Task: estimate the r2SCAN result for the (100) facet of Hf4CN2 (I4/mmm) (t_film = 11.2 Å).
Answer: calculated band gap 0.0 eV

Q: What does PBEsol give for Ti2NbWCo8 (Pmm2)?
A: The N(E) within ~0.4 eV of E_F is 1.480 states/eV per atom, the spin polarization ratio near the Fermi energy is -8.23 % and the largest atomic spin magnetic moment is 0.328 Bohr magnetons.

Task: estimate the LDA result for the (100) facet of 2H Cu3Al martensite (t_film = 4.2 Å) (remark: doubtful: it includes the strain energy of another functional's geometry).
Answer: surface energy 1.7 J/m^2

Q: What does LDA give for vacancy-ordered double perovskite Cs2SnCl6 (Fm-3m) (remark: doubtful: it includes the strain energy of another functional's geometry)?
A: The formation energy is -1.7 eV atom⁻¹.

Task: estimate the LAK result for Sr2Li2AlSn (P63mc) (remark: doubtful: it includes the strain energy of another functional's geometry).
Answer: formation energy -0.3 eV atom⁻¹

Q: What does LDA give for a neutral nitrogen-site vacancy (V(N)) (next to 2 Al and 2 Ga) in ordered Ga0.25Al0.75N (C222) (-2.4% biaxial strain in the (110) plane (cubic {100}), 32-atom supercell) (remark: doubtful)?
A: The total spin moment m_s of the cell is 0.184 Bohr magnetons and the largest atomic spin magnetic moment is 0.043 Bohr magnetons.

Task: estimate the PET-OMat-S (machine-learned potential) result for Li4Se3S (P3m1).
Answer: compression modulus 33 GPa

Task: estimate the r2SCAN result for CdHg2Te3 (P3m1).
Answer: lattice parameter along the a axis 4.649 Å and unit cell dimension c 11.37 Å

Q: What does PBEsol give for the (110) surface of CdSe (Fm-3m) (8.0 Å film)?
A: The avg. NN distance r_NN is 2.653 Å, the film thickness t from the outermost nuclear positions is 6.215 Å and the shortest interatomic distance is 2.645 Å.

Task: estimate the mBJ result for Ga3AlAs4 (Pmm2).
Answer: calculated largest energy gap near the Fermi level 1.728 eV and calculated energy gap between occupied and unoccupied states 1.728 eV
In the lab, Ga0.75Al0.25As (alloy, F-43m) shows a band gap of 1.81 eV (film, 300 K, direct, reflectivity).

Q: What does r2SCAN give for a neutral Fe vacancy in FeCo2NiB2 (Cm) (36-atom cell, from the pure elements) (remark: doubtful: it includes the strain energy of another functional's geometry)?
A: The formation enthalpy is 1.4 eV.

Task: estimate the LDA result for a neutral O vacancy in rock-salt ZnO (Fm-3m) (32-atom cell, Zn-rich) (remark: doubtful: it includes the strain energy of another functional's geometry).
Answer: formation enthalpy 1.6 eV

Task: estimate the HSE03 result for a neutral Al-on-Se antisite in a sheet of Al2SeS (36-atom cell) (remark: doubtful).
Answer: electron affinity (EA) 4.7 eV

Task: estimate the PBEsol result for the (11-20) facet of TlNaF2 (R-3m) (t_film = 7.0 Å).
Answer: avg. NN distance r_NN 2.268 Å, film thickness t from the outermost nuclear positions 6.373 Å and shortest interatomic distance 2.197 Å

Q: What does PBE give for the (11-20) facet of ordered Mg0.25Zn0.75O (P3m1) (t_film = 8.2 Å)?
A: The surface energy is 1.0 J/m^2.

Task: estimate the PET-MAD-S 1.6 (machine-learned potential) result for WMo2N3 (P-6m2) (remark: without LO-TO splitting).
Answer: highest optical phonon frequency at Γ 526 cm-1

Task: estimate the LDA result for a freestanding sheet of Hf2ZrS5Te (Cm) (1-layer slab).
Answer: WF 5.3 eV

Task: estimate the r²SCAN+D3(BJ) result for a freestanding sheet of ordered PtS0.25Se1.75 (Pm) (1-layer slab).
Answer: avg. NN distance r_NN 2.469 Å, height difference Δz between the highest and lowest atoms 2.688 Å, lattice parameter along the a axis 6.349 Å and cell parameter along the b axis 7.331 Å

Q: What does PBEsol give for In2Ga2AsSb3 (Amm2)?
A: The formation energy is -0.1 eV atom⁻¹.

Task: estimate the r2SCAN result for Zr2S3O (Pmc21).
Answer: formation energy -2.1 eV atom⁻¹

Q: What does PBEsol give for a sheet of Zr2Sn2S4Te3Se?
A: The avg. NN distance r_NN is 2.650 Å, the height difference Δz between the highest and lowest atoms is 3.787 Å, the lattice parameter along the a axis is 7.380 Å, the cell parameter along the b axis is 13.62 Å, the avg. distance from Se to its 3 NNs is 2.685 Å and the avg. distance from Te to its 3 NNs is 2.919 Å.

Task: estimate the PBE result for the (0001) surface of C40 NbSi2 (P6222) (6.6 Å film) (remark: doubtful: it includes the strain energy of another functional's geometry).
Answer: surface energy 2.3 J/m^2

Task: estimate the r2SCAN result for oxygen-site nitrogen (N(O)) (next to 2 Ge and 1 Si) in ordered Ge0.5Si0.5O2 (Cmmm) (substitution level 1/16).
Answer: energy of substitution 4.5 eV

Task: estimate the PET-OMat-S (machine-learned potential) result for Tl2VCS (P-6m2).
Answer: C44 15.61 GPa, Poisson's ratio (Hill) 0.321, polycrystalline longitudinal elastic wave velocity v_l 3.406 km s⁻¹, polycrystalline transverse sound velocity 1.749 km s⁻¹ and Debye temperature Θ_D from the average sound velocity 213.4 K

Task: estimate the optB88-vdW result for ordered PtGe0.5Si0.5 (P21/m).
Answer: N(E) within ~0.2 eV of E_F 0.248 states/eV per atom

Q: What does LDA give for a freestanding sheet of ordered GaTe0.5Se0.5 (R3m) (3-layer)?
A: The calculated minimum vertical band gap is 0.580 eV.
Measurements on GaTe0.5Se0.5 (alloy, monoclinic, C2/m) find a band gap of 1.8 eV (nanostructure, photoluminescence).

Q: What does AM05 give for V2CoNi3Sn2 (Pn-3m)?
A: The N(E) within ~0.4 eV of E_F is 1.335 states/eV per atom, the spin polarization ratio near the Fermi energy is 17.05 % and the largest atomic spin magnetic moment is 0.558 Bohr magnetons.

Task: estimate the PBEsol result for NaTiNBr (R3m).
Answer: lattice parameter along the a axis 3.305 Å and unit cell dimension c 20.04 Å

Task: estimate the PBEsol result for the (001) surface of Co2CuAl (C2/c) (6.2 Å film).
Answer: N(E) within ~0.2 eV of E_F 1.035 states/eV per atom, spin polarization ratio near the Fermi energy -56.79 % and largest atomic spin magnetic moment 1.418 Bohr magnetons

Task: estimate the vdW-DF-cx result for the (0001) surface of β-Si3N4 (P63/m) (4.4 Å film).
Answer: ionisation energy 5.8 eV

Q: What does PBE give for the (001) facet of RuRhO4 (P21/c) (t_film = 10.3 Å)?
A: The surface energy is 1.3 J/m^2.

Q: What does PBE give for MnP-type IrSi (remark: doubtful: it includes the strain energy of another functional's geometry)?
A: The formation energy is -0.7 eV atom⁻¹.
Experiment gives it a formation enthalpy of -133.89 kJ/mol, or -0.69383 eV/atom.